Calculated properties

hexagonal Y₂MnCoO₆ (space group P-6m2, no. 187), ε_biax = -2% in the (11-20) plane / r2SCAN meta-GGA (remark: not the ground state; doubtful: the cells may differ in a second way, such as a distortion that only some of them made, so their differences needn't come from the stated change) / magnetic moment per atom 0.60 Bohr magnetons per atom
LiNiO2 (space group C2/m), +3% biaxial strain in the (100) plane / DFT (PBEsol) / magnetic moment per atom 0.25 Bohr magnetons per atom
monoclinic LiAgFe₂O₄ (space group P2/m, no. 10) / DFT (PBE) / magnetic moment per atom 1.21 Bohr magnetons per atom
tetragonal GdRuNiSi₂ (space group I-4m2, no. 119), uniaxial strain ∥ [001]: +2.25% / LDA (VWN) / magnetic moment per atom 1.41 Bohr magnetons per atom
hexagonal SbVBi₂I₂ (space group P-6m2, no. 187) / LAK / magnetic moment per atom 0.52 Bohr magnetons per atom
trigonal PdFe (space group P-3m1, no. 164) / DFT (PBEsol) / magnetic moment per atom 1.57 Bohr magnetons per atom [experiment: Fe0.5Pd0.5 (alloy, Fm-3m): saturation moment per atom 1.604 μB]
cubic CuTi₄AlSe₈ (space group F-43m, no. 216) / DFT-LDA / magnetic moment per atom 0.10 Bohr magnetons per atom
orthorhombic Cu₅MnO₄ (space group Aea2, no. 41) / PBE+U / magnetic moment per atom 0.41 Bohr magnetons per atom
orthorhombic SrCaRu₂O₆ (space group Imm2, no. 44), uniaxial strain ∥ [100]: -1.5% / DFT (PBEsol) / magnetic moment per atom 0.36 Bohr magnetons per atom
Cd3MnAs2I2 (space group P3m1), +2% uniaxial strain along [1-100], other dimensions held / DFT (PBE) / magnetic moment per atom 0.62 Bohr magnetons per atom
orthorhombic Y₂MnSbO₇ (space group Imma, no. 74) / PBE+U / magnetic moment per atom 0.36 Bohr magnetons per atom
orthorhombic FeGeSi (space group Ima2, no. 46), FM / DFT (PBEsol) / magnetic moment per atom 0.32 Bohr magnetons per atom
half-Heusler MnPtSb / DFT-LDA / magnetic moment per atom 1.33 Bohr magnetons per atom [experiment: saturation moment per atom 1.38 μB (C1b, 0 K, slowly cooled from 850 C, ordered)]
V2SbO5 (space group I41/amd) / PBE+U / magnetic moment per atom 0.41 Bohr magnetons per atom
orthorhombic Co₂Pt₃PdSi₃ (space group Amm2, no. 38) / r2SCAN meta-GGA / magnetic moment per atom 0.27 Bohr magnetons per atom
tetragonal Fe₂AsO₅ (space group I4₁/amd, no. 141), in the Fe₂PO₅ lattice / DFT (PBEsol) / magnetic moment per atom 0.00 Bohr magnetons per atom
CrCl₃ (chromium(III) chloride), freestanding sheet / DFT (PBE) / magnetic moment per atom 0.75 Bohr magnetons per atom
rhombohedral NiZrO₃ (space group R3c, no. 161) / revPBE / magnetic moment per atom 0.00 Bohr magnetons per atom
Cs3Ni2ZnF9 (space group P63/mmc) / r2SCAN meta-GGA / magnetic moment per atom 0.27 Bohr magnetons per atom
orthorhombic Ti₂VMn₂Zn₃ (space group Amm2, no. 38), ε_biax = +2% in the (001) plane / revPBE (remark: doubtful) / magnetic moment per atom 0.46 Bohr magnetons per atom
hexagonal CrPCl (space group P-6m2, no. 187), at a pressure of 4 GPa / rev-vdW-DF2 / magnetic moment per atom 0.77 Bohr magnetons per atom
rhombohedral TiCr₄C₅ (space group R-3m, no. 166) / rev-vdW-DF2 / magnetic moment per atom 0.42 Bohr magnetons per atom
tetragonal CrFe₃ (space group P4/mmm, no. 123) / DFT (PBE) (remark: doubtful) / magnetic moment per atom 1.10 Bohr magnetons per atom
rhombohedral Co₄AlGe₃ (space group R3, no. 146) / optB88-vdW / magnetic moment per atom 0.13 Bohr magnetons per atom